Comparing methods with experiment: band gap

Ti2AlC MAX phase (P63/mmc): expt.: 0 eV (MAX phase, a metal, no gap) | calculated: HSE 0.00 eV; GGA-PBE 0.00 eV; r²SCAN 0.00 eV; DFT-LDA 0.00 eV; GGA-PBEsol 0.00 eV
pyrite-type OsS2 (Pa-3): expt.: 2.0 eV (optical gap, 300 K, direct) | calculated: r²SCAN 0.15 eV; PBE0 1.78 eV; DFT-LDA 0.00 eV; mBJ, on the r2SCAN structure 0.38 eV; GGA-PBEsol 0.00 eV
YbCoGa5 (P4/mmm): expt.: 0 eV (a metal, no gap) | calculated: r²SCAN 0.00 eV
CuAuSe4 (P21/m): expt.: 0.52 eV (optical gap, roughly, at room temperature, by diffuse reflectance) | calculated: HSE 0.48 eV; r²SCAN 0.10 eV; GGA-PBE 0.00 eV
La2O2(SO4) (C2/c): expt.: 5.3 eV (monoclinic) | calculated: HSE 6.80 eV; GGA-PBE 4.75 eV; r²SCAN 5.29 eV; DFT-LDA 4.71 eV; PBE0 7.63 eV
CsAu(IO3)4 (C2): expt.: 2.6 eV | calculated: HSE 3.70 eV; GGA-PBEsol 2.28 eV; DD-r2SCANH with spin-orbit coupling 4.46 eV; r²SCAN 2.59 eV
V3Pt (Pm-3n): expt.: 0 eV (a metal, no gap) | calculated: LAK 0.00 eV; DFT-LDA 0.00 eV; GGA-PBE 0.00 eV
Li2In2SiSe6 (Cc): expt.: 2.54 eV (powder) | calculated: PBE0 3.18 eV; r²SCAN 1.99 eV; DFT-LDA 1.38 eV; GGA-PBE 1.49 eV; GGA-PBEsol 1.45 eV